* GaSbSe$_{2}$Te, two-dimensional structure: PBE+D3(BJ) lattice parameter a 3.929 Å, mean nearest-neighbour distance 2.764 Å, separation of the outermost nuclei along the surface normal 6.621 Å
* SSeSn, two-dimensional structure, bilayer, 0° twist, Se atop S: r2SCAN+D3(BJ) lattice parameter a 3.735 Å, mean nearest-neighbour distance 2.626 Å, separation of the outermost nuclei along the surface normal 9.876 Å, center-to-center interlayer distance 6.832 Å
* CoTe2, sheet, two layers, parallel, Te over Te: rev-vdW-DF2 lattice parameter a 3.731 Å, mean nearest-neighbour distance 2.533 Å, separation of the outermost nuclei along the surface normal 8.732 Å, center-to-center interlayer distance 6.010 Å
* TaAs2 [I4/mmm]: PBE lattice parameter a 3.438 Å, c lattice constant 8.609 Å, crystal density 10.80 g/cm^3, mean nearest-neighbour distance 2.783 Å, average distance from As to its 10 nearest neighbors 2.838 Å; vs lab value: TaAs2 (NbAs2 type, C2/m): density 10.34 g/cm³ (X-ray density, X-ray diffraction)
* Ta2NbCN2 [Amm2]: r2SCAN lattice parameter a 2.920 Å, cell parameter along the b axis 9.201 Å, c lattice constant 5.211 Å, crystal density 11.74 g/cm^3, mean nearest-neighbour distance 2.099 Å, average distance from Ta to its 6 nearest neighbors 2.182 Å
* zinc-blende gallium(III) phosphide: PBE lattice parameter a 5.504 Å, crystal density 4.012 g/cm^3, mean nearest-neighbour distance 2.383 Å, average distance from Ga to its 4 nearest neighbors 2.383 Å; vs lab value: a = 5.451 Å (powder X-ray diffraction), density 4.1 g/cm³ (cubic, 293 K)
* C$_{3}$GeSi$_{2}$ [P6$_{3}$mc, no. 186]: PBE lattice parameter a 3.154 Å, c lattice constant 15.48 Å, crystal density 4.104 g/cm^3, mean nearest-neighbour distance 1.909 Å, average distance from Ge to its 4 nearest neighbors 1.970 Å
* ZrCl (zirconium monochloride), two-dimensional structure, bilayer, 0° twist, Cl atop Zr: PBE+D3(BJ) lattice parameter a 3.396 Å, mean nearest-neighbour distance 2.622 Å, separation of the outermost nuclei along the surface normal 14.73 Å, center-to-center interlayer distance 8.869 Å
* GaSe (gallium(II) selenide), two-dimensional structure: r2SCAN+D3(BJ) lattice parameter a 3.752 Å, mean nearest-neighbour distance 2.446 Å, separation of the outermost nuclei along the surface normal 4.755 Å
* FeMnNiPt [R3m, no. 160]: PBEsol (remark: not the ground state) lattice parameter a 2.671 Å, c lattice constant 24.67 Å, crystal density 11.92 g/cm^3, mean nearest-neighbour distance 2.510 Å, average distance from Ni to its 12 nearest neighbors 2.607 Å
* bcc molybdenum: PBE lattice parameter a 3.162 Å, crystal density 10.08 g/cm^3, mean nearest-neighbour distance 2.738 Å, average distance from Mo to its 8 nearest neighbors 2.738 Å; vs lab value: a = 3.14 Å (bcc, 293 K), density 10.2 g/cm³ (cubic)
* GaS (gallium(II) sulfide), two-dimensional structure, parallel bilayer, S-on-S stacking: PBE+D3(BJ) lattice parameter a 3.584 Å, mean nearest-neighbour distance 2.341 Å, separation of the outermost nuclei along the surface normal 12.94 Å, center-to-center interlayer distance 8.302 Å
* GaPO$_{4}$ (gallium orthophosphate) [C222$_{1}$, no. 20]: LDA lattice parameter a 6.829 Å, cell parameter along the b axis 6.869 Å, c lattice constant 6.786 Å, crystal density 3.437 g/cm^3, mean nearest-neighbour distance 1.581 Å, average distance from Ga to its 4 nearest neighbors 1.811 Å; vs lab value: a = 6.988, b = 6.962, c = 6.877 Å (powder, diffraction, on the paper's own axes), density 3.26 g/cm³ (orthorhombic (pseudotetragonal), metastable modification, X-ray density)
* BiSbSe$_{2}$Te, two-dimensional structure, bilayer, 0° twist, Se atop Sb: PBE+D3(BJ) lattice parameter a 4.146 Å, mean nearest-neighbour distance 2.900 Å, separation of the outermost nuclei along the surface normal 17.26 Å, center-to-center interlayer distance 10.02 Å
* Sb$_{2}$Se$_{2}$Te, two-dimensional structure, 180°-twisted bilayer, Se-on-Se stacking: r2SCAN+D3(BJ) lattice parameter a 4.093 Å, mean nearest-neighbour distance 2.869 Å, separation of the outermost nuclei along the surface normal 17.96 Å, center-to-center interlayer distance 10.82 Å
* HfSe$_{2}$ (hafnium diselenide), two-dimensional structure, parallel bilayer, Se-on-Se stacking: PBE+D3(BJ) lattice parameter a 3.728 Å, mean nearest-neighbour distance 2.673 Å, separation of the outermost nuclei along the surface normal 9.874 Å, center-to-center interlayer distance 6.701 Å